First-principles data

SevenNet-l3i5 (machine-learned potential) gives Ba2Sc2O5 (C2/m) a formation energy from the elements of -3.10 eV per atom.
Experiment gives PbO (P4/nmm) a volume of 19.65 Å³/atom (30 K, diffraction). r2SCAN+rVV10 predicts that plumbous oxide (Pmn2_1) has a V/N of 18.7 Å^3/atom.
PET-OMat-S (machine-learned potential) gives InGa3As3N (Pm) a lowest Γ-point phonon frequency excluding acoustic modes (imaginary reported as negative) of 47.91 cm⁻¹.
DFT-r2SCAN gives Y2Ir2In (Immm) (+1.5% biaxial strain in the (100) plane) a lowest Γ-point phonon frequency excluding acoustic modes (imaginary reported as negative) of 81.17 cm⁻¹.
HISS+SOC predicts that TiNiSb (P4/nmm) (remark: without LO-TO splitting) has a highest phonon wavenumber at q = 0 (without LO–TO splitting) of 257 cm⁻¹.
DFT-PBEsol gives Pd5Pt (P4/mmm) a density of electronic states g(E) within roughly 0.2 eV on either side of the Fermi level of 2.075 states/eV per atom.
SOGGA11 gives YCuBC (P4/nmm) a density of electronic states g(E) within roughly 0.2 eV on either side of the Fermi level of 0.269 states/eV per atom.
DFT (LDA) predicts that Sn4S2SeTe (P4mm) (remark: without LO-TO splitting) has a highest phonon wavenumber at q = 0 (without LO–TO splitting) of 200 cm⁻¹.